At the PBE+U level, CrAl2F9 [P-3m1] shows a net magnetic moment of 0.25 μB per atom.

At the vdW-DF2 level, Sn2HfRuO6 [C2/m] shows a net magnetic moment of 0.19 μB per atom.

At the PBE+D3(BJ) level, TiReSe4 [P-6m2] (on the lattice of WReSe4) shows a net magnetic moment of 0.08 μB per atom.

According to DFT (LDA), silver chromium selenide (AgCrSe₂) [#160] has a net magnetic moment of 0.75 μB per atom. Experimentally, it has a saturation moment per atom of 0.7 μB (hexagonal delafossite-type, polar R3m, single crystal, in a saturating field, pulsed-field magnetization).